Task: estimate the PET-OMat-S (machine-learned potential) result for monoclinic Y<sub>2</sub>Sc<sub>3</sub>AlN<sub>6</sub> in #12.
Answer: volume per atom 12 Å^3/atom

Task: estimate the PBEsol result for rhombohedral Pb<sub>2</sub>HfZrO<sub>6</sub> in #160.
Answer: volume per atom 14 Å^3/atom

Task: estimate the PBEsol result for CdAl2SO3 in R-3m.
Answer: volume per atom 12 Å^3/atom

Q: What does SevenNet-0 (machine-learned potential) give for cubic Ag<sub>3</sub>AsO<sub>4</sub> in #218?
A: The volume per atom is 15 Å^3/atom.
In experiments on it, the volume is 14.31 Å³/atom (diffraction).